DFT results

Rb2LiMnH6 (P-3m1, #164) / DFT-HSE06 / largest local magnetic moment (spin contribution) 1.746 μB
CuMnGaS3 (P1, #1), moments alternating up-down-up-down / PBEsol+U / largest local magnetic moment (spin contribution) 4.177 μB / relative total energy (ferromagnetic start = 0) -4.807 meV per Mn atom
KMnVF6 (P312, #149), (0001)-plane biaxial strain: -3%, cell clamped out of plane / DFT-r2SCAN / largest local magnetic moment (spin contribution) 4.593 μB / strain-induced change in total energy 13.75 meV atom⁻¹ / average in-plane normal stress (+ tensile, − compressive) -4.211 GPa
CrPt2In (P4/mmm, #123) / WC / largest local magnetic moment (spin contribution) 3.744 μB
CoC4N2H4Cl2 (Cmmm, #65) / HISS / largest local magnetic moment (spin contribution) 0.902 μB
GdF3 (P63/mmc, #194) / DFT-HSE06 / largest local magnetic moment (spin contribution) 6.845 μB
UIrGa5 (P4/mmm, #123) / PBEsol+SOC / largest local magnetic moment (spin contribution) 1.286 μB / maximum on-site orbital magnetic moment (absolute value) 1.230 μB
LiLa2RuO6 (C2/m, #12) / DFT-r2SCAN / largest local magnetic moment (spin contribution) 2.012 μB [measured: LiLa2RuO6 (P21/c): ordered moment = 2.2 μB (for Ru, give or take 0.2, by neutron diffraction)]